Calculated properties

delta′-NNb, at p = 5 GPa | PBE | average volume per atom: 10.6 A^3/atom [expt.: NNb (P63/mmc) at ambient pressure: volume = 10.55 Å³/atom (diffraction)]
potassium niobium oxide KNbO$_{3}$ (C2/m) | MACE-MPA-0 (machine-learned potential) | average volume per atom: 16.6 A^3/atom [expt.: KNbO3 (P4mm): volume = 12.98 Å³/atom (diffraction)]
calcium cadmium antimonide CaCd$_{2}$Sb$_{2}$ (P-3m1) | PBE | average volume per atom: 29.6 A^3/atom [expt.: volume = 28.44 Å³/atom (diffraction)]
lead titanium hafnium oxide Pb$_{2}$TiHfO$_{6}$ (Amm2) | PW91 | average volume per atom: 13.8 A^3/atom
AlFe$_{2}$O$_{9}$Sb$_{3}$ (Cmmm) | PBEsol | average volume per atom: 10.7 A^3/atom
CaMgS2 (Imma) | PET-MAD-S 1.6 (machine-learned potential) | average volume per atom: 20.4 A^3/atom
WC-type NV (P-6m2) | PBE | average volume per atom: 8.6 A^3/atom [expt.: NV (Fm-3m): volume = 8.82 Å³/atom (293 K, diffraction)]
As$_{2}$Cd$_{4}$S (P3m1), ε$_{biax}$ = -1% in the (0001) plane | PBEsol | average volume per atom: 28.2 A^3/atom
yttrium scandium gallium nitride Y$_{2}$ScGaN$_{4}$ (R3m) | PBEsol | average volume per atom: 12.3 A^3/atom
tantalum niobium molybdenum sulfide TaNbMo$_{2}$S$_{8}$ (Pm), uniaxially strained by -3.6% along [010] | r2SCAN+D3(BJ) | average volume per atom: 18.1 A^3/atom
La2Ni2ZnB2 (C2/c) | PBE | average volume per atom: 16.1 A^3/atom
Ag$_{2}$HgSiTe$_{4}$ (I-42m) | r2SCAN | average volume per atom: 31.6 A^3/atom
Nb2Cr2CN (P4mm), -1.5% uniaxial strain along [100] | PBE | average volume per atom: 11.3 A^3/atom
ordered Sc$_{0.5}$Al$_{0.5}$N (R-3m) | PET-OMAD-S (machine-learned potential) | average volume per atom: 9.7 A^3/atom
orthorhombic BaO$_{3}$Ti | CHGNet 0.3.0 (machine-learned potential) | average volume per atom: 13.6 A^3/atom [expt.: volume = 12.87 Å³/atom (diffraction)]
InGa5N6 (P31m), +2% biaxial strain in the (10-10) plane | PBEsol | average volume per atom: 12.3 A^3/atom
ordered Hg$_{0.5}$Zn$_{0.5}$Se (R3m) | PET-OMAD-S (machine-learned potential) | average volume per atom: 25.4 A^3/atom
beta-Si3N4 (P63/m), +1.6% uniaxial strain along [0001] | GFN1-xTB (tight binding) | average volume per atom: 11.4 A^3/atom [expt.: unstrained Si3N4 (P63/m): volume = 10.40 Å³/atom (295 K, diffraction)]
Sr3P4 (Fdd2) | SevenNet-0 (machine-learned potential) | average volume per atom: 26.4 A^3/atom [expt.: volume = 25.90 Å³/atom (diffraction)]
silver copper nickel antimonide Ag$_{4}$CuNiSb$_{2}$ (Pmm2) | r2SCAN | average volume per atom: 17.5 A^3/atom
lanthanum tungsten manganese oxide LaW$_{2}$MnO$_{8}$ (P-1) | PBE+U | average volume per atom: 14.3 A^3/atom
MgAgCu (Imma), -2% uniaxial strain along [010] | EAM (force field) | average volume per atom: 17.4 A^3/atom
hafnium zirconium titanium silicide Hf$_{2}$ZrTiSi$_{4}$ (Pm), ε$_{biax}$ = +1.6% in the (010) plane | PBE | average volume per atom: 17.1 A^3/atom
intermetallic YbCrMnBi$_{2}$ (P3m1), ε$_{biax}$ = +3% in the (0001) plane | PBE | average volume per atom: 27.5 A^3/atom